DFT results

When VTa₂N₃ in P6̄, hexagonal is calculated with GGA-PBEsol, the unit-cell parameter a is 5.084 Å, the cell length c is 2.819 Å, the density ρ is 11.97 g/cc and the mean NN distance is 2.046 Å.

We ran GGA-PBEsol on SnHfPb₂O₆ in I4/m, tetragonal (at 8 GPa) and found that its unit-cell parameter a is 5.636 Å, its density ρ is 10.34 g/cc and its mean NN distance is 2.144 Å.

We ran GGA-PBEsol on a sheet of AsSbSTe₂ and found that its unit-cell parameter a is 3.998 Å, its mean NN distance is 2.783 Å, its vertical distance between the top and bottom atoms is 6.877 Å, its distance from sulfur to the closest atom in its first coordination shell is 2.671 Å and its maximum first-shell bond length around sulfur is 2.671 Å.

We ran DFT-LDA on NBT in P4mm, tetragonal and found that its unit-cell parameter a is 5.383 Å, its cell length c is 4.033 Å, its density ρ is 6.021 g/cc, its mean NN distance is 1.953 Å, its distance from sodium to the closest atom in its first coordination shell is 2.439 Å and its maximum first-shell bond length around sodium is 2.734 Å. Experimentally, Na0.5Bi0.5TiO3 (alloy, rhombohedral perovskite, R3c) has a density of 6.01 g/cm³ (ceramic, X-ray density, powder XRD Rietveld).

We ran r²SCAN on Au₆Cs₄S₅ in P31m, trigonal (at 0.5 GPa) and found that its unit-cell parameter a is 10.31 Å, its cell length c is 5.266 Å, its density ρ is 6.418 g/cc, its mean NN distance is 2.636 Å, its distance from gold to the closest atom in its first coordination shell is 2.310 Å and its maximum first-shell bond length around gold is 2.318 Å. Experiment gives Au6Cs4S5 (P31m) at ambient pressure a = 10.243, c = 5.29 Å (diffraction).

When PtNi in P2, monoclinic (-1.6% uniaxial strain along [001]) is calculated with GGA-PBE, the unit-cell parameter a is 4.575 Å, the b-axis lattice constant is 5.415 Å, the cell length c is 4.556 Å, the density ρ is 15.72 g/cc, the mean NN distance is 2.628 Å and the distance from nickel to the closest atom in its first coordination shell is 2.617 Å.

When Mg5ZnS6 in C2/m (+2% uniaxial strain along [100]) is calculated with r²SCAN, the unit-cell parameter a is 19.38 Å, the b-axis lattice constant is 3.648 Å, the cell length c is 6.323 Å, the density ρ is 2.999 g/cc, the mean NN distance is 2.568 Å and the distance from sulfur to the closest atom in its first coordination shell is 2.548 Å.

When Au₃Ni₅ in I4/mmm, tetragonal (-3% biaxial strain in the (110) plane) is calculated with GGA-PBE, the unit-cell parameter a is 5.493 Å, the cell length c is 7.054 Å, the density ρ is 13.83 g/cc, the mean NN distance is 2.575 Å, the distance from nickel to the closest atom in its first coordination shell is 2.575 Å and the maximum first-shell bond length around nickel is 2.747 Å.